Computed values

In2AlPAs2 (Imm2)
functional: HSE06@PBE
calculated band gap: 1.26 eV

tin(II) sulfide (Pnma)
functional: PBE0@PBE
calculated band gap: 1.53 eV
experiment: band gap = 1.05 eV (alpha-SnS, orthorhombic Pnma)

anti-CdCl2-type cesium monoxide(11-20) surface, 4.1 Å thick film
functional: r²SCAN
ionization energy: 1.96 eV

intermetallic IrCu2 (P-3m1), neutral H(i) defect, -1.5% biaxial strain in the (0001) plane (cubic {111}), 27-atom supercell, Cu-rich conditions
functional: vdW-DF2
remark: doubtful: it includes the strain energy of another functional's geometry
formation energy: 0.89 eV